Computed values

Br2CsF4GeRb (space group I-4m2); SevenNet-0 (machine-learned potential); volume 27.9 Å³ per atom
Sc2HfCu (space group P4/mmm), +0.5% uniaxial strain along [001]; hybrid DFT (HSE06); volume 20.6 Å³ per atom
Hf2Zr2Al3 (space group P6/mmm); mBEEF; volume 19.1 Å³ per atom
NiPt (space group R-3m), +0.5% biaxial strain in the (11-20) plane; DFT (PBEsol); volume 13.1 Å³ per atom
wurtzite GaP, at 1 GPa; WC; volume 20.3 Å³ per atom; vs expt.: GaP (F-43m) at ambient pressure: volume = 20.24 Å³/atom (diffraction)
B4Co2LaRu2Y (space group C222), +0.75% uniaxial strain along [100]; CHGNet 0.3.0 (machine-learned potential); volume 13.6 Å³ per atom
KHBr2 (space group R-3m), -2.4% uniaxial strain along [1-100]; PET-OMat-S (machine-learned potential); volume 37.8 Å³ per atom
MoNbSi4 (space group C2/m), at 1.5 GPa; DFT (r2SCAN); volume 13.9 Å³ per atom
NiSiTa (space group F-43m), -1% biaxial strain in the (001) plane; MACE-MPA-0 (machine-learned potential); volume 14.8 Å³ per atom
Sr2PdCuAs2 (space group P-6m2); DFT (PBEsol); volume 22.4 Å³ per atom
F6KTa (space group R-3m); DFT (PBEsol); volume 16.1 Å³ per atom
Al2GaInN4 (space group Pmm2); DFT (PBEsol); volume 11.8 Å³ per atom
HfSnO4 (space group P2/c); DFT (r2SCAN); volume 13.8 Å³ per atom
Pt2Se7TeZr2 (space group P3m1); r²SCAN+D3(BJ); volume 24.0 Å³ per atom
Co2MnPd (space group P4mm); DFT (r2SCAN); volume 12.8 Å³ per atom
Cu4Mg2PtRh (space group I4/mmm); SevenNet-l3i5 (machine-learned potential); volume 14.0 Å³ per atom